DFT results

RhSrZn (Pnma, orthorhombic) by r2SCAN -> enthalpy of formation -0.36 eV per atom
MoNiAs (P-62m), (10-10) surface, 5.2 Å film by PBEsol -> surface energy σ 2.08 J/m^2
Pb3SSe5Sn2 (C2/m, monoclinic) by MS-PBEl -> mean density of states in a window of roughly ±0.4 eV centred on EF 0.258 states/eV per atom
1T-platinum disulphide (P-3m1, trigonal), substitutional ruthenium impurity at the platinum site, 1 in 9 by rVV10 (remark: doubtful) -> net spin magnetization integrated over the cell 0.347 Bohr magnetons, largest on-site spin moment 0.177 Bohr magnetons
In4Ga3Sb7 (Imm2), neutral Ga vacancy (site 3 of 3), 28-atom cell, from the pure elements by HSE06 (remark: doubtful: it includes the strain energy of another functional's geometry) -> formation enthalpy 3.00 eV
TiTe (Pnma), P substituting for Te, 1 in 16 by r2SCAN -> mean density of states in a window of roughly ±0.4 eV centred on EF 0.709 states/eV per atom
Co2FeNi2Pt3 (P4mm, tetragonal) by r2SCAN -> total magnetic moment per atom 1.23 μ_B/atom
AlMg6Zn (C2/m, monoclinic), neutral zinc interstitial, 32-atom cell by r2SCAN -> mean density of states in a window of roughly ±0.4 eV centred on EF 0.355 states/eV per atom
(010) AlGaS2Se surface (Cm, monoclinic), 9.3 Å film by HSE06 (remark: doubtful: the cells may differ in a second way, such as a distortion that only some of them made, so their differences needn't come from the stated change) -> ionisation energy 6.83 eV
Ge3Si7Sn4 (P1, triclinic) by r2SCAN -> cell parameter a 4.087 Å, b-axis lattice constant 5.749 Å, c 14.93 Å
stibnite diantimony trisulfide (Pnma, orthorhombic), substitutional beryllium impurity at the antimony site (5-fold site), 1 in 16 by HSE06 -> calculated widest band gap in the vicinity of the Fermi level 1.752 eV, calculated E_gap (HOMO-LUMO) 0.000 eV; vs observed: undoped Sb2S3 (antimonite, Pnma): band gap = 1.7 eV
SrCa2Zn2 (P4/mbm), Ga substituting for Zn, 1 in 12 by BEEF-vdW (remark: doubtful: it includes the strain energy of another functional's geometry) -> substitutional energy -0.27 eV
Al7P6As (R3m), neutral Al vacancy (site 2 of 7), 56-atom cell, from the pure elements by PET-OMat-S (machine-learned potential) -> formation enthalpy 4.55 eV
(0001) 9R elemental lithium surface (R-3m, rhombohedral), 14.9 Å film by HSE06 -> calculated energy band gap 0.00 eV; vs observed: bulk Li (R-3m): band gap = 0 eV (a metal, no gap)
(010) Cu2SSe3SiZn surface (Cm, monoclinic), 3.8 Å film by PBEsol -> surface energy σ 0.48 J/m^2
Ba2TiO4 (P21/c), H substituting for O (site 1 of 4), 1 in 16 by PBEsol+U -> net spin magnetization integrated over the cell 1 Bohr magnetons, largest on-site spin moment 0.708 Bohr magnetons